Benchmark for LaAu3F12 (R-3c)

Volume
- measured: 16.44 Å³/atom (diffraction)
- calculated, DFT-r2SCAN: 16.62 Å³/atom